{"formula": "MgCrF₅ (magnesium chromium fluoride)", "sg": "C2/c", "case": "spins up-down-up-down", "xc": "GGA-PBEsol", "largest atomic spin magnetic moment [μ_B]": 2.774, "energy relative to the ferromagnetically initialized state [meV per Cr atom]": 3.344}
{"formula": "Au1 Cs4 O2 Rb1 Te1", "sg": "P4/mmm", "case": "on the lattice of Cs4RbAuO2Se", "xc": "SevenNet-0 (machine-learned potential)", "G_VRH [GPa]": 7.23, "Young's modulus (Voigt–Reuss–Hill average) [GPa]": 19.13, "elastic tensor component C11 [GPa]": 32.17, "elastic tensor component C12 [GPa]": 7.84, "elastic tensor component C13 [GPa]": 11.55, "elastic tensor component C33 [GPa]": 36.61}
{"formula": "Mg₂Cd₂ZnSe₅ (magnesium cadmium zinc selenide)", "sg": "Imm2", "xc": "PET-MAD-S 1.6 (machine-learned potential)", "G_VRH [GPa]": 19.37, "Young's modulus (Voigt–Reuss–Hill average) [GPa]": 51.49, "isotropic Poisson ratio (VRH)": 0.329, "polycrystalline P-wave velocity [km s⁻¹]": 4.068, "isotropic aggregate VS [km s⁻¹]": 2.052, "Debye temperature derived from elastic moduli [K]": 229.8}
{"formula": "CaRhCoP₂ (calcium rhodium cobalt phosphide)", "sg": "I-4m2", "case": "+1.5% biaxial strain in the (100) plane, other dimensions held", "xc": "N12", "spin polarization near the Fermi level [%]": 17.43, "largest atomic spin magnetic moment [μ_B]": 0.563}
{"formula": "Ti-Mn-Au compound TiMnAu₆", "sg": "C2/m", "xc": "PET-OMat-S (machine-learned potential)", "formation energy per atom [eV atom⁻¹]": -0.21}
{"formula": "Nb-Pd-Al compound NbPd₂Al", "sg": "P4/mmm", "xc": "r²SCAN", "DOS within ~0.2 eV of EF [states/eV per atom]": 0.587, "Fermi velocity averaged over the Fermi surface [10⁵ m/s]": 4.960, "G_VRH [GPa]": 77.69, "Young's modulus (Voigt–Reuss–Hill average) [GPa]": 205.3, "elastic tensor component C11 [GPa]": 290.2, "elastic tensor component C12 [GPa]": 118.9}
{"formula": "orthorhombic MnAl₆", "case": "-2.4% uniaxial strain along [010], other dimensions held", "xc": "r2SCAN-L", "DOS within ~0.4 eV of EF [states/eV per atom]": 0.315}
{"formula": "Ti-Ag-Pd-Zn compound Ti₈AgPdZn₂", "sg": "I4/mmm", "case": "+1% uniaxial strain along [001]", "xc": "optB86b-vdW", "computed E_gap [eV]": 0.00}
{"formula": "Na3 P1 Te4", "sg": "Pmn2₁", "xc": "HSE06", "formation energy per atom [eV atom⁻¹]": -0.55}
{"formula": "A15 Mo₃Si", "xc": "LAK", "DOS within ~0.2 eV of EF [states/eV per atom]": 0.473}
{"formula": "CdSnZn₂Te₄ (cadmium tin zinc telluride)", "sg": "I-4", "xc": "HSE06", "remark": "doubtful: it includes the strain energy of another functional's geometry", "formation energy per atom [eV atom⁻¹]": -0.39}
{"formula": "B1 Cd3 N3", "sg": "P4/mmm", "xc": "GGA-PBEsol", "K0 [GPa]": 118}
{"formula": "SrMgO4", "sg": "C2", "xc": "r²SCAN", "hole effective mass mh* harmonically averaged over directions [m_e]": 1.831, "median photon energy hν for optical transitions [eV]": 10.15}
{"formula": "C6 Si5 Sn3", "sg": "R3m", "xc": "r²SCAN", "DOS within ~0.4 eV of EF [states/eV per atom]": 0.148}
{"formula": "La-Cu-Al compound LaCu₃Al₂", "sg": "P6/mmm", "case": "on the lattice of LaAg3Al2", "xc": "vdW-DF-cx", "DOS within ~0.2 eV of EF [states/eV per atom]": 0.551}
{"formula": "Y6Rh2Al5InGe4", "sg": "Amm2", "xc": "SevenNet-l3i5 (machine-learned potential)", "volume [Å3/atom]": 20.1}
{"formula": "Ca₃As₂ (calcium arsenide)", "sg": "P6₃/mmc", "xc": "GGA-PBEsol", "volume [Å3/atom]": 32.1}
{"formula": "Al1 B1 N2", "sg": "P-4m2", "case": "-3% biaxial strain in the (110) plane", "xc": "GGA-PBEsol", "computed E_gap [eV]": 2.36}
{"formula": "TiZrPtS₆ (titanium zirconium platinum sulfide)", "sg": "P3m1", "xc": "N12", "computed min. direct gap [eV]": 0.252}
{"formula": "ZrIrSi (zirconium iridium silicide)", "sg": "Pnma", "xc": "r²SCAN", "K0 [GPa]": 215}
{"formula": "HfWN₂ (hafnium tungsten nitride)", "sg": "P-6", "case": "+0.8% biaxial strain in the (10-10) plane", "xc": "LAK", "DOS within ~0.4 eV of EF [states/eV per atom]": 0.155}
{"formula": "CuMnS₂ (copper manganese sulfide)", "sg": "P6₃/mmc", "case": "on the lattice of CuCoS2", "xc": "vdW-DF", "DOS within ~0.2 eV of EF [states/eV per atom]": 0.332, "spin polarization near the Fermi level [%]": -94.55, "largest atomic spin magnetic moment [μ_B]": 1.904}
{"formula": "Ag3 P1 S4", "sg": "P-43m", "xc": "GGA-PBEsol", "polycrystalline P-wave velocity [km s⁻¹]": 4.219, "isotropic aggregate VS [km s⁻¹]": 1.746, "Debye temperature derived from elastic moduli [K]": 213.4}
{"formula": "Zr-Fe-Ni compound Zr₂Fe₃Ni", "sg": "R-3m", "xc": "r2SCAN+rVV10", "remark": "not the ground state", "formation energy per atom [eV atom⁻¹]": -0.19}
{"formula": "CdCr₂VO₆ (cadmium chromium vanadium oxide)", "sg": "R3", "case": "+2% uniaxial strain along [11-20]", "xc": "HSEsol", "magnetization M [μB per atom]": 0.70}
{"formula": "KOsOCl4", "sg": "C2/m", "xc": "r2SCAN+D3(BJ)", "volume [Å3/atom]": 22.0}
{"formula": "body-centered tetragonal NbO₂", "sg": "I4₁/a", "xc": "r²SCAN", "unit cell dimension a [angstrom]": 13.72, "c-axis lattice parameter [angstrom]": 5.992, "mass per unit volume [g cm⁻³]": 5.881, "mean nearest-neighbor separation [angstrom]": 1.954, "shortest Nb–X distance (X any atom) [angstrom]": 1.922, "observed": "a = 13.71, c = 5.985 Å (tetragonal, superstructure cell of rutile type), density = 5980 kg/m³, or 5.98 g/cm³"}
{"formula": "V-Co compound VCo₃", "sg": "I4/mmm", "xc": "GGA-PBEsol", "K0 [GPa]": 234}
{"formula": "HgZn₆Se₇ (mercury zinc selenide)", "sg": "R3m", "xc": "Stillinger-Weber (force field)", "K0 [GPa]": 62}
{"formula": "As2 S2 Se1", "sg": "R-3m", "xc": "PET-MAD-S 1.6+D3(BJ) (machine-learned potential)", "K0 [GPa]": 39}
{"formula": "Cu1 Ga1 O3 S1 Sr2", "sg": "P4/nmm", "case": "+5.4% shear strain between [001] and [110]", "xc": "HSE06", "mean nearest-neighbor separation [angstrom]": 2.174, "smallest first-neighbour distance of oxygen [angstrom]": 1.872, "maximum first-shell O–neighbour separation r_max [angstrom]": 1.976}
{"formula": "rhombohedral perovskite KNbO₃", "case": "-1.5% biaxial strain in the (11-20) plane", "xc": "SCAN+rVV10", "volume [Å3/atom]": 12.6, "observed": "unstrained KNbO3 (P4mm): volume = 12.98 Å³/atom (diffraction)"}